Calculations on C38-type manganese aluminum germanide (pressure: 10 GPa) with DFT-HSE06 yield a calculated Eg of 0.00 eV. Experimentally, MnAlGe (P4/nmm) at ambient pressure has a band gap of 0 eV (metallic, no gap).

Calculations on lutetium tantalate (LuTaO4) (#88) with DFT-r2SCAN yield a mass per unit volume of 9.803 g cm⁻³, a ⟨dNN⟩ of 1.948 Å, a unit-cell edge length a of 5.134 Å, a lattice parameter c of 10.79 Å and an average bond length from Ta to its 4 closest atoms of 1.880 Å. Experimentally, LuTaO4 (phase not stated) has a density of 9.75 g/cm³.

With DFT-PBEsol, we obtain for rutile VO2 (P42/mnm) (+0.75% biaxial strain in the (110) plane) a N(E) within ~0.2 eV of EF of 0.507 states/eV per atom, a spin polarisation in the vicinity of the Fermi level of 87.81 %, a largest single-site spin moment (m_max) of 0.882 μ_B, a strain energy per atom of 2.057 meV atom⁻¹ and an average in-plane stress (tensile positive) of 4.451 GPa.

Calculations on zinc blende indium(III) phosphide ((110) biaxial strain, ε = +2%) with DFT-r2SCAN (remark: without LO-TO splitting) yield an ω_max(Γ) of 288 cm⁻¹. As measured, unstrained InP (zinc blende (B3), F-43m) has a highest zone-centre phonon of 306.9 cm⁻¹ (confocal micro-Raman).

With HISS, we obtain for intermetallic HfTi2V6Mn3 (#71) an average volume per atom of 13.5 Å^3/atom.

Calculations on In4As3Bi (P-43m) with PBEsol+D3 yield a lowest zone-center optical phonon frequency (negative if imaginary) of 30.77 cm⁻¹.

Calculations on PbSnSSe (#160) ((0001) biaxial strain, ε = +2.4%) with PBE0-1/3 (remark: doubtful: the cells may differ in a second way, such as a distortion that only some of them made, so their differences needn't come from the stated change) yield a calculated Eg of 1.30 eV.

With HSE12, we obtain for intermetallic CdIr3 (#44) an average volume per atom of 14.9 Å^3/atom.

With DFT-HSE06, we obtain for CsKSb2SSe3 (#1) ((001) biaxial strain, ε = -2.25%) a calculated Eg of 2.26 eV.

Calculations on LiHfIrGe (lithium hafnium iridium germanide) (#216) with DFT-r2SCAN yield a formation enthalpy of -0.84 eV/atom.

Calculations on intermetallic MgTaCo2 (#123) ((001) biaxial strain, ε = +1.6%) with DFT-r2SCAN yield an average volume per atom of 14.6 Å^3/atom.

Calculations on wurtzite zinc(II) sulfide (uniaxial strain ∥ [11-20]: -1.6%) with DD-RSH-CAM yield a calculated direct band gap of 3.967 eV. Measurements on unstrained ZnS (2H, P63mc) find a band gap of 3.91 eV (2 K, gap at Gamma).